DFT results

With GGA-PBE, we obtain for Ni₃Au₃Sn₂ (Pm) ((001) plane strained biaxially by -0.5%) an energy relative to the unstrained cell of 0.280 meV/atom and a mean in-plane stress, positive in tension of -0.468 GPa.
With GGA-PBEsol, we obtain for LaCu₂ (P6/mmm) a density of states within about 0.2 eV of the Fermi level of 0.612 states/eV per atom and a mean Fermi velocity of 5.376 10⁵ m/s.
Calculations on BaGa₂As₂ (P2₁/c) ((010) plane strained biaxially by -3%) with PET-OMAD-S (machine-learned potential) yield an energy relative to the unstrained cell of 12.30 meV/atom and a mean in-plane stress, positive in tension of -2.685 GPa.
Calculations on MnPSe₃ (C2) with rev-vdW-DF2 yield a density of 4.948 g/cm³, a mean distance to the nearest neighbour of 2.301 Å, a lattice constant a of 6.938 Å, a lattice constant b of 10.20 Å, a lattice constant c of 6.526 Å and a β of the conventional cell of 110.3 °.
With Stillinger-Weber (force field), we obtain for Hg₅Zn₃S₇Se (P3m1) ((11-20) plane strained biaxially by -1.5%) an energy relative to the unstrained cell of 3.895 meV/atom and a mean in-plane stress, positive in tension of -1.796 GPa.
With r²SCAN, we obtain for infinite-layer SrCuO₂ a density of states within about 0.2 eV of the Fermi level of 0.171 states/eV per atom and a mean Fermi velocity of 6.974 10⁵ m/s.
With Stillinger-Weber (force field), we obtain for CdZnSeTe (P3m1) a volume of 28.1 Å³ per atom.
Calculations on Ti₃Pt₃GeSi₂ (P-62m) ((0001) in-plane biaxial strain of +2%, no out-of-plane cell relaxation) with GGA-PBEsol yield an energy relative to the unstrained cell of 15.09 meV/atom and a mean in-plane stress, positive in tension of 8.205 GPa.
With PW91, we obtain for Y₄Pd₄AlBi (P4/m) (-1.5% [100] uniaxial strain) (remark: doubtful) an energy relative to the unstrained cell of 1.269 meV/atom.
Calculations on tetragonal YC2 (I4/mmm) with rev-vdW-DF2 yield a calculated band gap of 0.00 eV. When it is measured, the band gap is 0 eV (CaC2 type (C11a), body-centred tetragonal, a metal, no gap).
Calculations on In6PAs2Sb3 (Cm) (-1% biaxial strain in the (100) plane) with r²SCAN yield a lattice constant a of 5.914 Å, a lattice constant b of 5.802 Å, a lattice constant c of 18.10 Å, a density of 6.604 g/cm³, a mean distance to the nearest neighbour of 2.767 Å and a shortest distance from In to its first shell of neighbours of 2.641 Å.
Calculations on CdHg₂Te₃ (C2) (+1.5% [100] uniaxial strain) with GGA-PBE yield a lowest optical phonon at the zone centre (negative if imaginary) of 17.43 cm⁻¹.
With r2SCAN+rVV10, we obtain for MgO (Fm-3m) a volume of 9.2 Å³ per atom. As measured, it has a volume of 9.34 Å³/atom (diffraction).
Calculations on CuBiH₄ (Cmmm) (at a pressure of 3 GPa) with r2SCAN+D3(BJ)-ATM (remark: doubtful: it relaxed to a cell whose proportions differ from the given one's by over 8%) yield a volume of 10.6 Å³ per atom.
Calculations on CdHgZn₂S₄ (P3m1) with HSE06@PBE yield a calculated band gap of 1.65 eV.
Calculations on RuAg (Cmmm) with GGA-PBEsol yield a formation energy of 0.65 eV per atom.
With GGA-PBEsol, we obtain for Au₃Ag₃Sn₂ (Pmm2) a density of states within about 0.2 eV of the Fermi level of 0.272 states/eV per atom.
Calculations on ordered Hg₀.₂Zn₀.₈S (I-4m2) with PET-MAD-S 1.6 (machine-learned potential) yield a bulk modulus of 71 GPa.
Calculations on GaYO₃ (P3m1) with MACE-MPA-0+D3(BJ) (machine-learned potential) yield a shear modulus (Hill average) of 34.37 GPa, a Young's modulus (Hill average) of 92.18 GPa, an elastic constant C11 of 230.4 GPa, an elastic constant C12 of 126.5 GPa, an elastic constant C13 of 62.21 GPa and an elastic constant C33 of 79.65 GPa.
With GGA-PBEsol, we obtain for AgBSi (P6₃/mmc) (at a pressure of 2.5 GPa) a density of states within about 0.2 eV of the Fermi level of 0.148 states/eV per atom.
With HSE06@PBE, we obtain for tetragonal perovskite SrHfO₃ (at a pressure of 2.5 GPa) a calculated smallest direct gap of 5.997 eV. Measurements on SrHfO3 (Pnma) find a band gap of 6.1 eV (film, spectroscopic ellipsometry).
With DFT-LDA, we obtain for Li4NiHg2Sn (R3m) (+1.6% uniaxial strain along [0001]) a density of states within about 0.2 eV of the Fermi level of 0.342 states/eV per atom.
With r²SCAN, we obtain for MgNi₄S₆ (R-3) (-1.5% [0001] uniaxial strain) a lattice constant a of 5.900 Å, a lattice constant c of 15.95 Å, a density of 4.677 g/cm³, a mean distance to the nearest neighbour of 2.310 Å, a shortest distance from S to its first shell of neighbours of 2.288 Å and a longest distance from S to its first shell of neighbours of 2.474 Å.
Calculations on YHfFe₄ (F-43m) with GGA-PBE yield a calculated band gap of 0.00 eV.
With rev-vdW-DF2, we obtain for FeSe (P4/nmm) (+3% uniaxial strain along [110]) (remark: doubtful) a lattice constant a of 3.699 Å, a lattice constant c of 5.380 Å, a density of 6.087 g/cm³, a mean distance to the nearest neighbour of 2.303 Å, a shortest distance from Se to its first shell of neighbours of 2.303 Å and a longest distance from Se to its first shell of neighbours of 2.303 Å. Experiment gives unstrained FeSe (P4/nmm) a = 3.779, c = 5.511 Å (293 K, diffraction) and a density of 6.7 g/cm³ (300 K).
With r²SCAN, we obtain for NaReO4 (I41/a) a bulk modulus of 32 GPa.
Calculations on a free-standing 2D crystal of ordered W₀.₅Mo₀.₅Se₂ (uniaxially strained by +2.25% along a shortest lattice vector, transverse dimensions unchanged) with GFN1-xTB (tight binding) yield a hole mass (harmonic mean over directions) of 0.950 m_e, an energy relative to the unstrained cell of 4.418 meV/atom and a uniaxial stress, positive in tension of 1.915 N/m.
With GW (G0W0@PBE), we obtain for GaInBN3 (P3m1) a calculated smallest direct gap of 1.526 eV.
Calculations on ScZnAlO₄ (R3m) ((0001) plane strained biaxially by +2%) with GGA-PBEsol yield a volume of 11.0 Å³ per atom.
Calculations on Na₃OCl (Pm-3m) ((001) plane strained biaxially by +1%) with r²SCAN yield a calculated smallest direct gap of 2.675 eV.
With GGA-PBE, we obtain for Sm₁₀CrZn₃ (P6₃/mmc) a lattice constant a of 9.606 Å and a lattice constant c of 9.874 Å.
With HSE06@PBE, we obtain for ordered WS₁.₅Se₀.₅ (Cm) a calculated smallest direct gap of 1.993 eV.